Computed values

PET-MAD-S 1.6 (machine-learned potential) predicts that RuPtAl₂ intermetallic [P4/mmm, tetragonal] has a Hill-averaged shear modulus GH of 112.2 GPa, an aggregate Young's modulus Y (VRH) of 282.1 GPa, a stiffness matrix element C11 of 342.2 GPa, a stiffness matrix element C12 of 115.7 GPa, a stiffness matrix element C13 of 133.7 GPa and a stiffness matrix element C33 of 295.1 GPa.
HSE06 predicts that MgZnTe₂ (magnesium zinc telluride) [I4̄2d, tetragonal] (+0.5% (110) biaxial strain) has a calculated band gap of 2.64 eV.
r²SCAN predicts that Sc₈Zr₂ZnIn intermetallic [I4/mmm, tetragonal] (remark: without LO-TO splitting) has a highest-frequency Γ mode without LO–TO splitting of 232 1/cm.
r²SCAN predicts that Mo₃Rh₂Pt intermetallic [P3m1, trigonal] has a density of states N(E) averaged over approximately EF ± 0.2 eV of 1.014 states/eV per atom, an orientationally averaged unscreened plasma frequency of 6.027 eV, a ħω_p,ab of 6.931 eV, a c-axis Drude plasma frequency of 3.592 eV, a direction-averaged ρλ of 6.675 10⁻¹⁶ Ω m² and a (ρλ)_ab of 5.158 10⁻¹⁶ Ω m².
r²SCAN gives BaNa2Y [P4/mmm] (on the lattice of BaCa2Y) a (ρλ)_ab of 18.83 10⁻¹⁶ Ω m² and a c-axis resistivity–mean free path product of 18.21 10⁻¹⁶ Ω m².
LAK predicts that TaWMoAs₃ (tantalum tungsten molybdenum arsenide) [R3, rhombohedral] (in the TaWMoP₃ lattice) has a density of states N(E) averaged over approximately EF ± 0.2 eV of 0.485 states/eV per atom.
PET-OMat-S+D3(BJ) (machine-learned potential) predicts that MgBi2O6 [P42/mnm] (+2% uniaxial strain along [001]) has a volume per atom of 13.2 Å³ per atom.
PBEsol predicts that Cu₂Ca₂SbAs [Imma, orthorhombic] has an E_form of -0.70 eV/atom.
PBEsol predicts that MoCu2 [Cmcm] (on the lattice of TiCu2) has a density of states N(E) averaged over approximately EF ± 0.4 eV of 0.835 states/eV per atom, an orientationally averaged unscreened plasma frequency of 3.992 eV and a direction-averaged ρλ of 10.12 10⁻¹⁶ Ω m².
PBEsol predicts that Cu₄Si (copper silicide) [I4/m, tetragonal] (+2.25% strain applied along the [001] axis) (remark: without LO-TO splitting) has a highest-frequency Γ mode without LO–TO splitting of 283 1/cm.
rVV10 predicts that PbO (lead oxide) [Pnma, orthorhombic] (at p = 1 GPa) has a volume per atom of 18.9 Å³ per atom. In the lab, PbO (P4/nmm) at ambient pressure shows a volume of 19.65 Å³/atom (30 K, diffraction).
PBEsol gives YScN₂ (yttrium scandium nitride) [C2/m, monoclinic] a B0 of 185 GPa.
PET-OMat-S+D3(BJ) (machine-learned potential) predicts that YVS4 [P-1] has a B0 of 22 GPa.
PBEsol gives Al₅P₃Se₃ [Pmm2, orthorhombic] a B0 of 57 GPa.
r2SCAN+D3(BJ) gives bcc SF₆ (at p = 2 GPa) a calculated minimum direct band gap of 7.384 eV.
r2SCAN+D3(BJ)+SOC predicts that Cd₂HgMgSe₄ (cadmium mercury magnesium selenide) [Pmm2, orthorhombic] (in the Cd₂HgMgS₄ lattice) has a calculated minimum direct band gap of 1.228 eV.